Q: What does PET-OMAD-S (machine-learned potential) give for Ba2ZnTeO6 (Fm-3m) (+2% biaxial strain in the (001) plane)?
A: The mean atomic volume is 14 Å³/atom.

Task: estimate the PBE0@PBE result for BP (F-43m) (on the lattice of BAs).
Answer: calculated VBM–CBM gap 2.8 eV
When unstrained BP (F-43m) is measured, the band gap is 2.0 eV (300 K).

Q: What does PBE give for Hf3Zr3Al6C10 (P3m1)?
A: The mean atomic volume is 12 Å³/atom.

Q: What does PET-OMat-S (machine-learned potential) give for Cd2Hg3Se2Te3 (Imm2) (+3% biaxial strain parallel to (001))?
A: The mean atomic volume is 35 Å³/atom.

Task: estimate the PET-OMat-S (machine-learned potential) result for CoNiCu (Imm2) (remark: without LO-TO splitting).
Answer: highest-frequency Γ mode without LO–TO splitting 257 cm^-1

Task: estimate the PBE result for MgCu4Sn (F-43m) (at 4 GPa).
Answer: mean atomic volume 14 Å³/atom

Task: estimate the PBEsol result for an ultrathin sheet of PtSe2 (+2.4% in-plane biaxial strain).
Answer: energy relative to the unstrained structure 12.88 meV/atom and mean in-plane 2D stress (positive = tensile) 2.154 N/m

Q: What does rSCAN give for rock-salt AgCl?
A: The calculated VBM–CBM gap is 1.4 eV.
Measurements on AgCl (Fm-3m) find a band gap of 3.2 eV (indirect).

Q: What does GFN1-xTB (tight binding) give for Ge5Si9 (R3m) (+1.5% uniaxial strain along [0001], other dimensions held)?
A: The hole eff. mass (directional harmonic avg.) is 0.225 m₀, the energy relative to the unstrained structure is 2.309 meV/atom and the uniaxial stress (tension positive) is 2.141 GPa.

Task: estimate the PBE result for HfSiO4 (Ima2) (+1% uniaxial strain along [100]).
Answer: effective mass of electrons 0.77 m₀

Task: estimate the PBEsol result for AgAuF4 (I4/mcm) (-2% biaxial strain parallel to (001)).
Answer: energy relative to the unstrained structure 2.577 meV/atom and average in-plane stress (tensile positive) -1.189 GPa

Task: estimate the PET-OMAD-S (machine-learned potential) result for ZrTiWSi6 (P2).
Answer: Hill-averaged shear modulus GH 109.3 GPa, Hill Young's modulus EH 266.0 GPa, Hill-averaged Poisson ratio 0.216, longitudinal sound velocity vl (polycrystalline) 6.916 km/s, transverse elastic wave velocity in the polycrystal 4.162 km/s and Debye temperature ΘD from the average sound velocity 563.7 K

Task: estimate the PBEsol result for NaLiTa2O6 (R3).
Answer: calculated direct band gap 3.325 eV

Q: What does PET-OMat-S (machine-learned potential) give for PtPdNi2 (R3m)?
A: The c44 is 68.60 GPa, the Hill-averaged Poisson ratio is 0.324, the longitudinal sound velocity vl (polycrystalline) is 4.831 km/s, the transverse elastic wave velocity in the polycrystal is 2.463 km/s and the Debye temperature ΘD from the average sound velocity is 346.2 K.

Task: estimate the LDA result for an ultrathin sheet of Al2TeSe (+1% in-plane biaxial strain).
Answer: IP 5.7 eV

Q: What does PBEsol give for B20 OsSi?
A: The effective mass of electrons is 2.05 m₀.